Calculated properties

monoclinic GdBiBr6 [C2] / r²SCAN+rVV10 / layer exfoliation energy 10.4 meV/Å^2 / exfoliation energy without dispersion correction 1.86 meV/Å^2
(001) tetragonal NdRe2Si2B surface [P4/mmm] / r2SCAN / non-dissociative H2 adsorption energy with the r2SCAN functional -0.17 eV
hexagonal Ta4GaC3 [P63/mmc] / r2SCAN / shear modulus 158 GPa / Young's modulus 392 GPa
tetragonal MgHgZn2Se4 [I-4] / DD-r²SCANH with spin-orbit coupling / computed energy gap 2.13 eV
triclinic K2PbO2 [P-1] / HSE06 / computed energy gap 2.73 eV
(100) monoclinic YGeTe3 surface [C2/m] / r²SCAN+rVV10 / surface formation energy 0.18 J/m^2
cubic UCr2Al20 [Fd-3m] / r2SCAN / E_f -0.14 eV atom⁻¹
tetragonal Sr2SnO4 [P42/ncm] / r²SCAN+rVV10 / K_0 127 GPa; vs measured: Sr2SnO4 (I4/mmm): bulk modulus 122 GPa (powder, synchrotron XRD in a diamond anvil cell)
orthorhombic Ca3Zr2O7 [Cmc21] / an optimally tuned hybrid with spin-orbit coupling / computed energy gap 6.51 eV
Al4SnSb2Te [I-42m] / r²SCAN+rVV10 / K_0 53 GPa
monoclinic Ge2Se3 [P21/c] / r²SCAN+rVV10 / computed energy gap 1.38 eV; vs measured: Ge2Se3 (amorphous): optical gap 1.8 eV
(10-1) monoclinic Sc6Se5 surface [C2/m] / r2SCAN / non-dissociative NH3 adsorption energy with the r2SCAN functional -0.96 eV